With GGA-PBEsol, we obtain for La₂ScInO₆ (P2₁/c, no. 14) (-1.2% biaxial strain in the (001) plane) a unit-cell parameter a of 5.600 Å, a cell length b of 5.783 Å, a cell parameter along the c axis of 9.956 Å, a calculated density of 6.651 g/cm^3, a ⟨dNN⟩ of 2.141 Å and a minimum distance from In to its nearest neighbors of 2.140 Å.

With PBE+D3(BJ), we obtain for CuBiSe₂ (Pmmn, no. 59) (+0.8% biaxial strain in the (010) plane) a unit-cell parameter a of 3.976 Å, a cell length b of 4.100 Å, a cell parameter along the c axis of 11.34 Å, a calculated density of 7.730 g/cm^3, a ⟨dNN⟩ of 2.687 Å and a minimum distance from Bi to its nearest neighbors of 2.967 Å.

With GGA-PBEsol, we obtain for FePt₂Ni₃ (P4/mmm, no. 123) (+2% biaxial strain in the (001) plane) a unit-cell parameter a of 2.688 Å, a cell parameter along the c axis of 10.27 Å, a calculated density of 13.92 g/cm^3, a ⟨dNN⟩ of 2.524 Å, a minimum distance from Pt to its nearest neighbors of 2.595 Å and a longest Pt–neighbour distance in the first coordination sphere of 2.688 Å.

Calculations on ZnRuAs₂ (R3m, no. 160) with GGA-PBEsol yield a unit-cell parameter a of 3.901 Å, a cell parameter along the c axis of 19.16 Å, a calculated density of 6.241 g/cm^3 and a ⟨dNN⟩ of 2.361 Å.

Calculations on copper zinc tin sulfide (I4̄, no. 82) (-3% uniaxial strain along [001]) with GGA-PBEsol yield a unit-cell parameter a of 5.441 Å, a cell parameter along the c axis of 10.44 Å, a calculated density of 4.723 g/cm^3, a ⟨dNN⟩ of 2.298 Å, a minimum distance from Sn to its nearest neighbors of 2.440 Å and a longest Sn–neighbour distance in the first coordination sphere of 2.440 Å. In experiments on unstrained Cu2ZnSnS4 (kesterite, I-4), a = 5.43, c = 10.845 Å (300 K). In experiments on unstrained Cu2ZnSnS4 (tetragonal, I-4), the density is 4.61 g/cm³.

Calculations on Pb₂ZrSnO₆ (Pmm2, no. 25) with GGA-PBEsol yield a unit-cell parameter a of 4.109 Å, a cell length b of 8.174 Å, a cell parameter along the c axis of 4.193 Å, a calculated density of 8.494 g/cm^3 and a ⟨dNN⟩ of 2.129 Å.

With GGA-PBE, we obtain for BaCuNiAs₂ (I4̄m2, no. 119) a unit-cell parameter a of 4.212 Å, a cell parameter along the c axis of 11.74 Å, a calculated density of 6.531 g/cm^3 and a ⟨dNN⟩ of 2.628 Å.

With GGA-PBEsol, we obtain for ZnSnAl₄O₈ (C2/m, no. 12) (+1.5% biaxial strain in the (001) plane) a unit-cell parameter a of 10.24 Å, a cell length b of 6.109 Å, a cell parameter along the c axis of 5.786 Å, a calculated density of 4.631 g/cm^3, a ⟨dNN⟩ of 1.903 Å and a minimum distance from Sn to its nearest neighbors of 2.284 Å.

Calculations on lanthanum dititanate (Cmc2₁, no. 36) with r2SCAN meta-GGA yield a unit-cell parameter a of 3.909 Å, a cell length b of 25.59 Å, a cell parameter along the c axis of 5.579 Å, a calculated density of 5.778 g/cm^3, a ⟨dNN⟩ of 1.975 Å and a minimum distance from Ti to its nearest neighbors of 1.782 Å. Experimentally, La2Ti2O7 (monoclinic layered perovskite, P21) has a density of 5.78 g/cm³ (theoretical density from unit cell).

Calculations on CrTiNbN₃ (P3m1, no. 156) with GGA-PBEsol yield a unit-cell parameter a of 3.005 Å, a cell parameter along the c axis of 7.230 Å, a calculated density of 6.898 g/cm^3, a ⟨dNN⟩ of 2.087 Å, a minimum distance from N to its nearest neighbors of 2.054 Å and a longest N–neighbour distance in the first coordination sphere of 2.187 Å.

Calculations on B₂AlP₂As (P3m1, no. 156) (+2.4% uniaxial strain along [0001]) with GGA-PBE yield a unit-cell parameter a of 3.472 Å, a cell parameter along the c axis of 8.985 Å, a calculated density of 3.283 g/cm^3, a ⟨dNN⟩ of 2.066 Å, a minimum distance from P to its nearest neighbors of 1.988 Å and a longest P–neighbour distance in the first coordination sphere of 2.104 Å.

With GGA-PBE, we obtain for Zr₂HfTaGe₄ (Pmmm, no. 47) (+1% biaxial strain in the (010) plane) a unit-cell parameter a of 3.934 Å, a cell length b of 4.934 Å, a cell parameter along the c axis of 7.759 Å, a calculated density of 9.178 g/cm^3, a ⟨dNN⟩ of 2.753 Å and a minimum distance from Zr to its nearest neighbors of 2.752 Å.

With GGA-PBE, we obtain for AlGa₅P₆ (Cm, no. 8) (+1% biaxial strain in the (100) plane) a unit-cell parameter a of 6.724 Å, a cell length b of 11.79 Å, a cell parameter along the c axis of 6.810 Å, a calculated density of 3.668 g/cm^3, a ⟨dNN⟩ of 2.385 Å and a minimum distance from P to its nearest neighbors of 2.380 Å.

With GGA-PBE, we obtain for B5AlN6 (R3) a unit-cell parameter a of 4.614 Å, a cell parameter along the c axis of 13.05 Å, a calculated density of 3.418 g/cm^3, a ⟨dNN⟩ of 1.598 Å, a minimum distance from Al to its nearest neighbors of 1.813 Å and a longest Al–neighbour distance in the first coordination sphere of 1.814 Å.

With r2SCAN meta-GGA, we obtain for ordered Ge₀.₁₂₅Si₀.₈₇₅ (Pm, no. 6) a unit-cell parameter a of 6.369 Å, a cell length b of 3.850 Å, a cell parameter along the c axis of 6.667 Å, a calculated density of 2.735 g/cm^3, a ⟨dNN⟩ of 2.357 Å and a lattice parameter β (conventional cell) of 90.00 degrees.

Calculations on wurtzite mercuric telluride with GGA-PBEsol yield a unit-cell parameter a of 4.603 Å, a cell parameter along the c axis of 7.553 Å, a calculated density of 7.866 g/cm^3 and a ⟨dNN⟩ of 2.821 Å. In experiments on HgTe (F-43m), the density is 8.079 g/cm³ (single crystal, 290 K).

With GGA-PBE, we obtain for Sc₅AlN₆ (C2/m, no. 12) (+1% biaxial strain in the (001) plane) a unit-cell parameter a of 13.90 Å, a cell length b of 3.184 Å, a cell parameter along the c axis of 6.272 Å, a calculated density of 4.130 g/cm^3, a ⟨dNN⟩ of 2.209 Å and a minimum distance from N to its nearest neighbors of 2.176 Å.

Calculations on a freestanding sheet of nickel dichloride with GGA-PBE yield a unit-cell parameter a of 3.489 Å, a ⟨dNN⟩ of 2.403 Å and a thickness t measured between outermost atomic centres of 2.619 Å.

With GGA-PBEsol, we obtain for β-Y2Si2O7 (C2/m) (+1.5% biaxial strain in the (100) plane) a unit-cell parameter a of 6.785 Å, a cell length b of 9.100 Å, a cell parameter along the c axis of 4.811 Å, a calculated density of 3.963 g/cm^3, a ⟨dNN⟩ of 1.753 Å and a minimum distance from O to its nearest neighbors of 1.640 Å. Measurements on Y2Si2O7 (C2/m) find a = 6.875, b = 8.97, c = 4.721 Å (powder diffraction, on the paper's own axes). Measurements on unstrained Y2Si2O7 (β, C2/m) find a density of 4.02 g/cm³ (theoretical (X-ray) density).

With GGA-PBE, we obtain for Sr₂Pd₅Cd₅ (P6̄m2, no. 187) (+2.4% biaxial strain in the (0001) plane) a unit-cell parameter a of 5.887 Å, a cell parameter along the c axis of 9.078 Å, a calculated density of 7.737 g/cm^3, a ⟨dNN⟩ of 2.888 Å, a minimum distance from Pd to its nearest neighbors of 2.755 Å and a longest Pd–neighbour distance in the first coordination sphere of 3.059 Å.

With PBE+D3(BJ), we obtain for Bi₃Te₂Se (P3m1, no. 156) (-0.8% biaxial strain in the (0001) plane) a unit-cell parameter a of 4.319 Å, a cell parameter along the c axis of 23.64 Å, a calculated density of 8.357 g/cm^3, a ⟨dNN⟩ of 3.042 Å, a minimum distance from Bi to its nearest neighbors of 2.899 Å and a longest Bi–neighbour distance in the first coordination sphere of 3.254 Å.

Calculations on Sr₂HfMnO₆ (P4/mmm, no. 123) with GGA-PBE (remark: not the ground state) yield a unit-cell parameter a of 4.037 Å, a cell parameter along the c axis of 7.891 Å, a calculated density of 6.515 g/cm^3 and a ⟨dNN⟩ of 2.113 Å.

Calculations on zinc germanium dinitride (R3m, no. 160) with GGA-PBEsol yield a unit-cell parameter a of 3.183 Å, a cell parameter along the c axis of 15.76 Å, a calculated density of 5.981 g/cm^3 and a ⟨dNN⟩ of 1.873 Å.

With rev-vdW-DF2, we obtain for Sc2Ge2Te5 (P-3m1) (+2% uniaxial strain along [1-100]) a unit-cell parameter a of 4.228 Å, a cell parameter along the c axis of 16.96 Å, a calculated density of 5.588 g/cm^3, a ⟨dNN⟩ of 2.920 Å, a minimum distance from Te to its nearest neighbors of 2.846 Å and a longest Te–neighbour distance in the first coordination sphere of 3.096 Å.

With GGA-PBEsol, we obtain for ordered In₀.₆Al₀.₄P (R3m, no. 160) (+0.8% uniaxial strain along [0001]) a unit-cell parameter a of 4.032 Å, a cell parameter along the c axis of 49.95 Å, a calculated density of 3.919 g/cm^3, a ⟨dNN⟩ of 2.448 Å, a minimum distance from Al to its nearest neighbors of 2.365 Å and a longest Al–neighbour distance in the first coordination sphere of 2.438 Å.

Calculations on Li₂CdSiSe₄ (I4̄, no. 82) (+2.4% biaxial strain in the (001) plane) with GGA-PBEsol yield a unit-cell parameter a of 6.053 Å, a cell parameter along the c axis of 10.61 Å, a calculated density of 4.016 g/cm^3, a ⟨dNN⟩ of 2.407 Å, a minimum distance from Se to its nearest neighbors of 2.289 Å and a longest Se–neighbour distance in the first coordination sphere of 2.664 Å.

With GGA-PBE, we obtain for MoAg (Cmmm) a unit-cell parameter a of 3.374 Å, a cell length b of 4.123 Å, a cell parameter along the c axis of 4.724 Å, a calculated density of 10.30 g/cm^3, a ⟨dNN⟩ of 2.664 Å and a shortest interatomic distance involving Mo of 2.664 Å.

Calculations on GdCu₅ (P6/mmm, no. 191) with GGA-PBEsol yield a unit-cell parameter a of 4.987 Å, a cell parameter along the c axis of 4.023 Å, a calculated density of 9.101 g/cm^3, a ⟨dNN⟩ of 2.541 Å, a minimum distance from Gd to its nearest neighbors of 2.879 Å and a longest Gd–neighbour distance in the first coordination sphere of 3.204 Å. In experiments on it, a = 5.02, c = 4.12 Å (CaCu5 type).

With GGA-PBE, we obtain for sulvanite-type copper niobium sulfide (P4̄3m, no. 215) a unit-cell parameter a of 5.552 Å, a calculated density of 3.996 g/cm^3 and a ⟨dNN⟩ of 2.341 Å. In the lab, it shows a = 5.501 Å (powder XRD).

With GGA-PBEsol, we obtain for GeSb₂S₄ (I4̄m2, no. 119) a unit-cell parameter a of 5.417 Å, a cell parameter along the c axis of 10.71 Å, a calculated density of 4.698 g/cm^3 and a ⟨dNN⟩ of 2.681 Å.

Calculations on Bi₃Sb₃Se₄Te₅ (Cm, no. 8) with PBE+D3(BJ) yield a unit-cell parameter a of 19.80 Å, a cell length b of 4.217 Å, a cell parameter along the c axis of 13.89 Å, a calculated density of 7.100 g/cm^3, a ⟨dNN⟩ of 2.942 Å and a lattice parameter β (conventional cell) of 128.3 degrees.

Calculations on WTi3Si4 (Pmm2) (at 6 GPa) with r2SCAN meta-GGA yield a unit-cell parameter a of 2.946 Å, a cell length b of 8.094 Å, a cell parameter along the c axis of 4.773 Å, a calculated density of 6.417 g/cm^3, a ⟨dNN⟩ of 2.596 Å and a minimum distance from W to its nearest neighbors of 2.579 Å.